## Ge₃MoN₄ in C2
r²SCAN results
ΔHf: -0.23 eV per atom

## Ti₃NbP₅ in P2₁/m
r2SCAN+rVV10 results
ΔHf: -1.10 eV per atom

## Sr₃RuSb₃ in P6₃/mcm
r²SCAN results
ΔHf: -0.66 eV per atom

## IrSiO₄ in P1
r²SCAN results
ΔHf: -1.85 eV per atom

## germanium diiodide in Fd3̄m
r²SCAN results
ΔHf: -0.31 eV per atom
observed: GeI2 (P-3m1): formation enthalpy -77.83 kJ/mol (powder, 298 K, solution calorimetry)

## BiNbO3 in P21
r2SCAN+rVV10 results
ΔHf: -2.20 eV per atom

## Nb₂W₃Mo₄ in P3̄m1
r²SCAN results
ΔHf: -0.10 eV per atom

## SrFe6WO13 in Fm-3
r2SCAN+U results
ΔHf: -1.81 eV per atom